Computed values

[AM05] quaternary Heusler MnCoNiSn in F-43m, -0.5% biaxial strain in the (001) plane: net magnetization = 1.2 μB/atom [experimental value: unstrained MnCoNiSn (F-43m): saturation moment per atom = 1.2 μB (5 K, magnetisation isotherm to 50 kOe)]
[DFT (LDA)] RbGaBr2Cl in P-1 (remark: doubtful: it includes the strain energy of another functional's geometry): enthalpy of formation = -1.5 eV per atom
[PET-OMat-S (machine-learned potential)] MgYSn2 in P4/mmm: enthalpy of formation = -0.5 eV per atom
[SOGGA] zirconium titanium chloride (ZrTiCl6) in Fm-3m (remark: not the ground state): net magnetization = 0.2 μB/atom
[DFT (LDA)] intermetallic Pt2Au3 in R-3m: near-Fermi-level density of states (DOS, window half-width ≈ 0.2 eV) = 0.467 states/eV per atom
[HISS] ScSbNi2O6 in R3 (remark: not the ground state): net magnetization = 0.4 μB/atom
[AM05] intermetallic MgLaCuGa2 in I-4m2: enthalpy of formation = -0.4 eV per atom
[DFT-r2SCAN] PtGeSTe in C2/m: near-Fermi-level density of states (DOS, window half-width ≈ 0.2 eV) = 0.579 states/eV per atom
[HISS] palladium germanide (PdGe2) in Pnnm: cell volume per atom = 17 Å3/atom
[TM] BeTe in F-43m, +1% biaxial strain in the (111) plane: E(ε) − E(0) = 1.954 meV/atom, mean in-plane stress σ_∥ (positive = tensile) = 1.409 GPa
[DFT-HSE06] Lu2SiO5 in C2/c (remark: without LO-TO splitting): top zone-centre optical mode = 815 1/cm
[PBEsol+D3] SrMgSi4 in P6/mmm: enthalpy of formation = -0.2 eV per atom
[PET-OMat-S (machine-learned potential)] intermetallic Nb5Cr in Cmmm: bulk modulus B = 179 GPa
[LAK] Li2In2TeSe3 in C2 (remark: doubtful: it includes the strain energy of another functional's geometry): enthalpy of formation = -1.0 eV per atom
[HISS] lanthanum magnesium zinc nitride (La2MgZnN) in P4/mmm (remark: without LO-TO splitting): top zone-centre optical mode = 512 1/cm
[DFT-r2SCAN] intermetallic TiNbMn4 in F-43m (remark: doubtful): net magnetization = 0.9 μB/atom